Calculated properties

With r2SCAN, from the Fermi surface, we obtain for ThB12 (No. 225) an average unscreened plasma frequency of 5.89 eV. Calculations on Cu3KTe2 (No. 12) with HSE06 with spin-orbit coupling yield a calculated band gap of 1.27 eV. Calculations on SnInTe (No. 156) with PBEsol yield a magnetic moment of 0.00 μ_B/atom. With PBEsol, harmonic, we obtain for GaZn2SbN4 (No. 82) (element: Sb) a DFT-PBEsol per-axis ⟨u²⟩^(1/2) of Sb at T = 298 K of 0.060 Å. Calculations on Rb4AgPbBi2 (Pma2) with PBEsol yield a ρ_calc of 5.48 g/cm3 and an electronic density of states at the Fermi level N(E_F) of 0.12 per eV per atom. With r2SCAN, we obtain for Th3CoAl3Si2 (P-62m) a magnetic moment of 0.11 μ_B/atom. With an independent-particle absorption spectrum (r2SCAN, shifted to HSE06's gap), we obtain for MgB2C2 (P-3m1) an ion-clamped dielectric constant within the independent-particle approximation (IPA) of 7.03, an independent-particle birefringence Δn in the long-wavelength limit of 0.486, an independent-particle refractive index in the long-wavelength limit of 2.65, an Abbe number (ν_d) of 21.8, a spread in the absorption edge across light polarizations of 0.77 eV and a calculated absorption onset offset E_onset − E_g of 1.30 eV. With PBE, we obtain for LaN3 (No. 69) a magnetic moment of 0.00 μ_B/atom. With r2SCAN, we obtain for IrMo6Si (No. 200) a ρ_calc of 11.03 g/cm3, a formation energy with respect to competing phases of 29 meV atom⁻¹, an E_coh of 5.92 eV per atom and an electronic density of states at the Fermi level N(E_F) of 0.47 per eV per atom. With r2SCAN, we obtain for ferroelectric NaNO2 a V/N of 13.0 Å³/atom. Measurements on it find a volume of 13.92 Å³/atom (diffraction). With r2SCAN+rVV10, we obtain for CaRb4Sb2 (No. 166) a magnetic moment of 0.00 μ_B/atom. With r2SCAN+rVV10 with independent particles and HSE06's gap, at long wavelengths, we obtain for cassiterite (SnO2) an independent-particle birefringence Δn in the long-wavelength limit of 0.079 and an independent-particle refractive index in the long-wavelength limit of 1.93. Experimentally, SnO2 (P42/mnm) has a size of the birefringence of 0.096 (cassiterite (tetragonal)) and a refractive index of 1.997 (at 589 nm).